{"compound": "Ti2CSe2", "space_group": "I4/mmm", "system": "at 6 GPa", "method": "PBE+D3(BJ)", "remark": "doubtful", "density of states within about 0.2 eV of the Fermi energy [states/eV per atom]": 0.384}
{"compound": "monoclinic BaF₇FeV", "space_group": "C2", "method": "PBE+U", "unit-cell parameter a [Å]": 11.07, "b [Å]": 10.12, "unit cell dimension c [Å]": 5.759, "cell angle beta (conventional cell) [degrees]": 118.0}
{"compound": "trigonal AlGa₂InO₆", "space_group": "P3̄m1", "system": "under biaxial strain of -0.5% in the (0001) plane", "method": "PBEsol+D3", "CBM effective mass [m_e]": 0.24}
{"compound": "trigonal AlAs₃Ga₃Sb", "space_group": "P3m1", "method": "PBEsol", "unit-cell parameter a [Å]": 4.081, "unit cell dimension c [Å]": 13.47, "calculated density [g/cm3]": 4.979, "mean nearest-neighbour distance [Å]": 2.483, "minimum first-shell coordination distance d_min of Ga [Å]": 2.466, "longest Ga bond length in the first coordination shell [Å]": 2.642}
{"compound": "InAl3As4", "space_group": "P-43m", "system": "+0.75% uniaxial strain along [001]", "method": "B3LYP", "theoretical bandgap energy [eV]": 2.4}
{"compound": "monoclinic Al₃GaN₆Sc₂", "space_group": "Cm", "method": "PBEsol", "m_h* (harmonic average over directions) [m_e]": 0.549}
{"compound": "rhombohedral HfO₆SnZn₂", "space_group": "R3", "system": "shear strain of +3% between the [0001] and [112̄0] directions", "method": "r2SCAN", "theoretical bandgap energy [eV]": 3.1}
{"compound": "rock-salt RbCl", "space_group": "Fm-3m", "system": "at 1.5 GPa", "method": "r2SCAN", "unit-cell parameter a [Å]": 6.451, "calculated density [g/cm3]": 2.991, "mean nearest-neighbour distance [Å]": 3.226, "minimum first-shell coordination distance d_min of Cl [Å]": 3.226, "longest Cl bond length in the first coordination shell [Å]": 3.226, "ΔV/V_0 [%]": -7.082, "expt.": "RbCl (NaCl structure, Fm-3m) at ambient pressure: a = 6.581 Å (300 K); RbCl (cubic, Fm-3m) at ambient pressure: density = 2.76 g/cm³ (298 K)"}
{"compound": "orthorhombic CMoSiW", "space_group": "Pmm2", "system": "under biaxial strain of +0.5% in the (100) plane", "method": "PET-OMAD-S (machine-learned potential)", "volume [Å³ per atom]": 13}
{"compound": "tetragonal CuS₂Y", "space_group": "I4̄2d", "method": "PET-MAD-S 1.6 (machine-learned potential)", "remark": "without LO-TO splitting", "highest phonon wavenumber at q = 0 (without LO–TO splitting) [cm-1]": 320}
{"compound": "orthorhombic Ge₆NbTi₂", "space_group": "C222", "system": "under biaxial strain of -3% in the (010) plane", "method": "PBE", "volume [Å³ per atom]": 15}
{"compound": "tetragonal CoMnNa₂O₄", "space_group": "I4̄m2", "method": "PW91", "remark": "doubtful", "density of states within about 0.2 eV of the Fermi energy [states/eV per atom]": 0.862, "spin polarisation near the Fermi level [%]": -61.03}
{"compound": "trigonal C₈PbSi₇", "space_group": "P3m1", "method": "LDA", "volume [Å³ per atom]": 11}
{"compound": "orthorhombic CuO₃Si", "space_group": "Pmn2₁", "system": "under an applied pressure of 2 GPa", "method": "r2SCAN", "unit-cell parameter a [Å]": 2.827, "unit cell dimension c [Å]": 9.465, "calculated density [g/cm3]": 4.013, "mean nearest-neighbour distance [Å]": 1.652}
{"compound": "Sc3AlN4", "space_group": "C2/m", "method": "MACE-MPA-0 (machine-learned potential)", "lowest q = 0 optical phonon frequency ν_opt (minus sign if imaginary) [cm-1]": 183.2}
{"compound": "trigonal AuCuIn₂Sn₄", "space_group": "P3̄m1", "method": "r2SCAN", "volume [Å³ per atom]": 25}
{"compound": "Cs3AuTe", "space_group": "P63/mmc", "system": "at 4 GPa", "method": "PBEsol", "volume [Å³ per atom]": 43}
{"compound": "tetragonal GaN₃Y₂", "space_group": "I4/mmm", "method": "PBE", "lowest q = 0 optical phonon frequency ν_opt (minus sign if imaginary) [cm-1]": -232.8}
{"compound": "rhombohedral GaInO₆Y₂", "space_group": "R3", "system": "shear strain of +3% between the [11̄00] and [0001] directions", "method": "PBEsol", "mean nearest-neighbour distance [Å]": 2.073, "minimum first-shell coordination distance d_min of Y [Å]": 2.159, "longest Y bond length in the first coordination shell [Å]": 2.384}
{"compound": "orthorhombic NbO₄V", "space_group": "Cmmm", "system": "under an applied pressure of 8 GPa", "method": "r2SCAN", "magnetic moment [Bohr magnetons per atom]": 0.3}
{"compound": "tetragonal As₂CoLi₂Mn", "space_group": "P4̄m2", "system": "+1.6% [100] uniaxial strain", "method": "PBE", "remark": "doubtful", "magnetic moment [Bohr magnetons per atom]": 0.2}
{"compound": "ZrSe2", "system": "sheet", "method": "PBE", "mean nearest-neighbour distance [Å]": 2.702, "thickness between the outermost atoms [Å]": 3.165, "unit-cell parameter a [Å]": 3.793, "average distance from the Zr site to its 6 nearest neighbors [Å]": 2.702}
{"compound": "monoclinic MgTe₈Zn₇", "space_group": "Pm", "method": "PBEsol", "volume [Å³ per atom]": 29}
{"compound": "PtNiO4", "space_group": "C2/m", "system": "-1% biaxial strain in the (100) plane", "method": "PBE+D3(BJ)", "theoretical E_g^dir [eV]": 0.510}
{"compound": "trigonal AlAs₅Ga₅Sb", "space_group": "P3m1", "method": "HSE03", "theoretical bandgap energy [eV]": 0.3}
{"compound": "tetragonal O₆PbSn₂Sr", "space_group": "P4/mmm", "method": "HSE03", "theoretical E_g^dir [eV]": 3.277}
{"compound": "monoclinic GaInN₂", "space_group": "Cm", "system": "-3% [001] uniaxial strain", "method": "PBEsol", "CBM effective mass [m_e]": 0.07}
{"compound": "rhombohedral C₆GeSi₆Sn", "space_group": "R3m", "method": "LDA", "remark": "doubtful: it includes the strain energy of another functional's geometry", "E_form [eV/atom]": 0.2}
{"compound": "orthorhombic Pd₃PtRu₂Si₃", "space_group": "Amm2", "method": "PBE", "density of states within about 0.2 eV of the Fermi energy [states/eV per atom]": 0.572}
{"compound": "Si-III", "system": "under biaxial strain of +1% in the (001) plane", "method": "PBE", "volume [Å³ per atom]": 19, "expt.": "unstrained Si (Ia-3): volume = 18.26 Å³/atom (diffraction)"}
{"compound": "trigonal MgO₁₂PbSb₄", "space_group": "P3̄1m", "method": "HSE06@PBE", "theoretical bandgap energy [eV]": 3.5}
{"compound": "tetragonal Ni₂P₂Th", "space_group": "P4/nmm", "method": "PBEsol", "density of states within about 0.2 eV of the Fermi energy [states/eV per atom]": 0.452, "G_Hill [GPa]": 80.08, "aggregate Young's modulus Y (VRH) [GPa]": 209.0, "elastic modulus C11 [GPa]": 264.9, "elastic modulus C12 [GPa]": 131.0, "elastic modulus C13 [GPa]": 133.9}